| Crystal | Symmetry | expt. | Theory | Remark | Result |
|---|---|---|---|---|---|
| CaLaBiO | P4/nmm | - | r²SCAN+rVV10 | - | modulus of the lanthanum nuclear quadrupole coupling e²Qq/h 47.0 MHz; max. NQR freq. (La) 10.1 MHz; electric field gradient V_zz at Bi -9.20 ×10²¹ V/m²; Bi quadrupolar asymmetry parameter η_Q 0.00; modulus of the bismuth nuclear quadrupole coupling e²Qq/h 93.8 MHz; max. NQR freq. (Bi) 15.6 MHz |
| TaIrS4 | Pmn21 | - | r²SCAN+rVV10 | - | electron effective mass m_e* along the a direction 0.40 m₀; effective mass of electrons along the crystallographic b axis 7.4 m₀; electron effective mass along [001] 15 m₀ |
| K₃TlY₂O₆ | C2/m | - | r2SCAN | - | n(K 3p) per atom summed over filled states 6.0; occupied K 3p band center relative to the valence band maximum -12.10 eV; n(Tl 6s) per atom summed over filled states 0.9; occupied Tl 6s band center relative to the valence band maximum -4.81 eV; n(Tl 6p) per atom summed over filled states 0.7; occupied Tl 6p band center relative to the valence band maximum -2.11 eV |
| IrSn₃S | C2/c | - | r2SCAN | - | effective mass of electrons 0.23 m₀ |
| ZnSnF₄ | C2/c | - | r2SCAN | - | nearest-neighbour bond length d(Zn–F) 1.99 angstrom; nearest-neighbour bond length d(Sn–F) 2.17 angstrom |
| Zn₂InGaO₅ | Cm | Zn2InGaO5 (P63/mmc): band gap = 3.23 eV (powder, optical gap) | HSE06 | - | calculated minimum vertical gap between the valence and conduction bands 2.40 eV; calculated energy gap including spin-orbit interaction 2.36 eV |
| TaVW₁₄ | Cmmm | - | r2SCAN | - | atomic volume 15.8 Å³ per atom |
| La2CoPtGe4 | Amm2 | - | r2SCAN | - | abs(m_spin) on Co (SOC) 1.02 μ_B |
| Sc2Zn15Ga2 | R-3m | - | r2SCAN | - | perceptual lightness L* 83; a* 1; b* value -5; chroma C* 5 |
| YTaSi | P4/nmm | - | r2SCAN | metallic, and in good metals electrons carry most of the heat | Pugh ratio (K/G) 1.82; speed of longitudinal sound waves 4.95 km s⁻¹; S-wave velocity V_S 2.79 km s⁻¹; Debye sound velocity v_D 3.10 km s⁻¹; θ_Debye 336 K; minimal lattice thermal conductivity (k_min) 0.78 W/mK |
| C5H8O3S2 | P21/c | - | r²SCAN+rVV10 | - | effective mass of electrons 2.50 m₀ |
| FeCoRh₄Ga₂ | P4/mmm | - | r2SCAN | - | nearest-neighbour bond length d(Fe–Rh) 2.58 angstrom; nearest-neighbour bond length d(Rh–Ga) 2.58 angstrom; nearest-neighbour bond length d(Co–Rh) 2.59 angstrom |
| C₃₂H₃₀Si₂ | P-1 | - | r²SCAN+rVV10 | - | stiffness matrix element C44 6.8 GPa; stiffness matrix element C55 6.4 GPa; stiffness matrix element C66 7.0 GPa; stiffness matrix element C14 -3.1 GPa; stiffness matrix element C15 1.7 GPa; stiffness matrix element C16 -1.8 GPa |
| KMoOCl₄ | P2₁/c | - | r²SCAN+U+rVV10 | - | formation energy from the elements -1.59 eV/atom |
| RbMnZrS₃ | Cmcm | - | r2SCAN | - | magnetic moment 0.67 μB per atom |
| HfTi2Ni | P4/mmm | - | r2SCAN | - | average Bader volume per Hf atom 21.8 Å3; average Bader volume per Ti atom 12.6 Å3; average Bader volume per Ni atom 18.3 Å3 |
| Ca₂Ru₃CuGe₄ | P-4m2 | - | r2SCAN | - | average Bader volume per Ca atom 13.6 Å3; average Bader volume per Ru atom 19.9 Å3; average Bader volume per Cu atom 14.8 Å3; average Bader volume per Ge atom 19.3 Å3 |
| Ti₃PdN | I4/mcm | - | r2SCAN | - | G 94.9 GPa; Young's modulus of elasticity 245 GPa; Poisson ratio 0.29; density 6.42 g/cm^3; bulk modulus −V(∂P/∂V) 195 GPa; universal anisotropy factor A_U 0.15 |
| Ni₃Rh₄ | Immm | - | r2SCAN | - | average Bader volume per Ni atom 10.5 Å3; average Bader volume per Rh atom 14.3 Å3 |
| Ti₄ZnC₂Sb | P-6m2 | - | r2SCAN | - | n(Ti 3d) per atom summed over filled states 2.9; occupied Ti 3d band center relative to the Fermi level -2.40 eV; n(Zn 3d) per atom summed over filled states 10; occupied Zn 3d band center relative to the Fermi level -6.79 eV; n(C 2p) per atom summed over filled states 3.4; occupied C 2p band center relative to the Fermi level -3.59 eV |
| Ti₃Ru₂Ag | P4/mmm | - | r2SCAN | - | average Bader volume per Ti atom 10.0 Å3; average Bader volume per Ru atom 20.4 Å3; average Bader volume per Ag atom 21.5 Å3 |
| ScGeMoO6 | P42nm | - | r²SCAN+U shifted to the HSE06 gap | - | refractive index in the long-wavelength limit 2.34; high-frequency dielectric constant 5.46; n at 589 nm 2.49; Δn(λ → ∞) 0.083; 589 nm birefringence 0.075; lowest photon energy with direct absorption coefficient α_dir ≥ 1 μm⁻¹ 2.49 eV |
| Sc₂Pd₅Au | Pbam | - | r2SCAN | - | average Bader volume per Sc atom 9.9 Å3; average Bader volume per Pd atom 17.6 Å3; average Bader volume per Au atom 19.8 Å3 |
| Ba₂La₃Sn₄ | P2₁/c | - | r2SCAN | metallic, and in good metals electrons carry most of the heat | Pugh ratio (K/G) 1.64; speed of longitudinal sound waves 3.59 km s⁻¹; S-wave velocity V_S 2.08 km s⁻¹; Debye sound velocity v_D 2.31 km s⁻¹; θ_Debye 207 K; minimal lattice thermal conductivity (k_min) 0.39 W/mK |